Computed values

We ran SevenNet-l3i5 (machine-learned potential) on HfAl₂PbO₆ (P3̄m1) (remark: without LO-TO splitting) and found that its highest Γ-point phonon frequency is 831 cm⁻¹.
When GaIn₂P₂Sb (P3m1) is calculated with DFT (PBEsol), the volume is 26.5 A^3/atom.
We ran GFN1-xTB (tight binding) on SnSi4C3Ge2 (R3m) (at 3 GPa) and found that its volume is 15.5 A^3/atom.
We ran DFT (r2SCAN) on ZnMg₆S₇ (R3̄m) (-2.25% equibiaxial strain in (0001)) and found that its theoretical bandgap energy is 2.32 eV.
When Al₂SeS (R3m) (+1.2% equibiaxial strain in (0001)) is calculated with PBE+D4, the electron effective mass is 0.46 m_e.
When Zn₂CdMg₃O₆ (Cm) (+3% strain applied along the [010] axis) is calculated with DFT (PBEsol), the d_max from Zn to its first coordination shell is 2.014 angstrom and the average Poisson strain is -1.145 %.
When Ge₂SSe (Pm) (+3% equibiaxial strain in (001)) is calculated with r²SCAN+rVV10, the elastic strain energy is 11.12 meV atom⁻¹ and the average of the two in-plane principal stresses (tension taken as positive) is 2.421 GPa.
We ran PET-OMAD-S (machine-learned potential) on ZrSi3Ge4 (P3m1) and found that its volume is 22.9 A^3/atom.
When KMo2AgC2 (P-6m2) (+1.5% uniaxial strain along [0001]) is calculated with SevenNet-l3i5 (machine-learned potential), the volume is 16.4 A^3/atom.
When 1T-tantalum diselenide ((0001) in-plane biaxial strain of -4.5%, no out-of-plane cell relaxation) is calculated with DFT (LDA), the density of states within about 0.2 eV of the Fermi energy is 0.441 states/eV per atom, the average Fermi velocity is 6.717 10⁵ m/s, the elastic strain energy is 55.61 meV atom⁻¹ and the average of the two in-plane principal stresses (tension taken as positive) is -10.90 GPa.
In experiments on unstrained Ag2S (P21/c), the static permittivity is 10 (300 K). When silver sulphide (Cmcm) ((100) in-plane biaxial strain of +2.4%, no out-of-plane cell relaxation) is calculated with DFT (PBEsol) (remark: doubtful), the ε(0) is 12.3.
When ZnCNi3 (Pm-3m) (+2% biaxial strain in the (001) plane) is calculated with DFT (PBE) (remark: doubtful), the perpendicular strain ε_⊥ along the (001) normal is -1.272 %.
When Ge3SiO8 (Cmmm) (+1.5% biaxial strain in the (001) plane, other dimensions held) is calculated with HSE06@PBE, the theoretical smallest direct gap is 3.941 eV.
We ran DFT (PBE) on Sn₃GeO₈ (C2/m) (+2% equibiaxial strain in (001)) and found that its theoretical smallest direct gap is 0.561 eV.
We ran DFT (r2SCAN) on GaFe₃N (Pm3̄m) and found that its net magnetization is 1.20 μ_B/atom.
When Cr₂SeTe (Pmn2₁) (+1.6% strain applied along the [100] axis) is calculated with DFT (PBEsol), the volume is 19.3 A^3/atom.
We ran PET-OMAD-S+D3(BJ) (machine-learned potential) on TaVO5 (P21/m) (+1.2% shear strain between [100] and [010]) (remark: doubtful: the cells may differ in a second way, such as a distortion that only some of them made, so their differences needn't come from the stated change) and found that its elastic strain energy is 0.266 meV atom⁻¹ and its τ is 0.735 GPa.
When NbTi₂N₃ (I4/mmm) is calculated with DFT (PBEsol), the theoretical bandgap energy is 0.00 eV.
When boron phosphide (Fm3̄m) is calculated with DFT (PBE), the density of states within about 0.2 eV of the Fermi energy is 0.376 states/eV per atom, the average Fermi velocity is 11.09 10⁵ m/s and the ΔE relative to the ZB phase is 1067 meV atom⁻¹.
We ran SevenNet-0 (machine-learned potential) on TiPbSr₂O₆ (I4/m) (remark: without LO-TO splitting) and found that its highest Γ-point phonon frequency is 698 cm⁻¹.
When TiO2 (P42/mnm) is measured, the volume is 10.39 Å³/atom (300 K, diffraction). We ran DFT (PBE) on titanium dioxide-II and found that its volume is 10.5 A^3/atom.
We ran SevenNet-l3i5 (machine-learned potential) on Ti₂Sc₃N₃O₄ (Immm) and found that its min. optical phonon freq. at Γ (imag. as negative) is -303.0 cm⁻¹.
In the lab, PbSe (Fm-3m) shows a shear modulus of 25.4 GPa, a Young's modulus of 66.9 GPa (clausthalite), a C11 of 123.7 GPa (rock salt, 298 K), a C12 of 19.3 GPa (300 K), a C44 of 15.53 GPa (cubic, single crystal, 298 K) and a Poisson's ratio of 0.29 (300 K, ultrasonic pulse-echo). When clausthalite (lead selenide) is calculated with PET-MAD-S 1.6 (machine-learned potential), the Voigt–Reuss–Hill shear modulus is 22.01 GPa, the polycrystalline Young's modulus (Hill) is 57.21 GPa, the elastic constant C11 is 111.7 GPa, the elastic constant C12 is 15.48 GPa, the elastic constant C44 is 12.24 GPa and the Poisson's ratio (Hill) is 0.299.
When ZrV5CN5 (P3m1) (+2% biaxial strain in the (0001) plane) is calculated with GFN1-xTB (tight binding) (remark: doubtful: it relaxed to a cell whose proportions differ from the given one's by over 8%), the elastic strain energy is -121.1 meV atom⁻¹ and the average of the two in-plane principal stresses (tension taken as positive) is -6.835 GPa.
When hexagonal zinc sulphide ([112̄0]–[11̄00] shear strain: +1.2%) is calculated with Stillinger-Weber (force field), the min. optical phonon freq. at Γ (imag. as negative) is 84.77 cm⁻¹.
We ran PET-OMat-S (machine-learned potential) on Si₅GeP₈ (Pm) and found that its volume is 20.7 A^3/atom.
We ran DFT (PBEsol) on TiSi₂O₆ (C222) and found that its D_calc is 2.344 g/cm^3, its mean NN distance is 1.643 angstrom, its unit-cell parameter a is 5.155 angstrom, its unit-cell parameter b is 9.434 angstrom and its lattice parameter c is 5.826 angstrom.
When PbLa₃ (Pm3̄m) is calculated with PET-MAD-S 1.6 (machine-learned potential), the bulk modulus is 44 GPa.
We ran AM05 on CdSn₂SeTe₂ (P3m1) (lattice parameters set to Sn₂GeSeTe₂ values) and found that its theoretical bandgap energy is 0.00 eV.
We ran Tersoff (force field) on 4H-silicon carbide (P6₃mc) (under 5 GPa pressure) and found that its min. optical phonon freq. at Γ (imag. as negative) is 216.3 cm⁻¹.
We ran DFT (PBE) on Sn₂SSe₂Te (P3m1) and found that its density of states within about 0.2 eV of the Fermi energy is 0.462 states/eV per atom.
We ran DFT (LDA) on cubic cesium lead bromide (Pm3̄m) (+1.5% equibiaxial strain in (001)) and found that its electron effective mass is 0.18 m_e.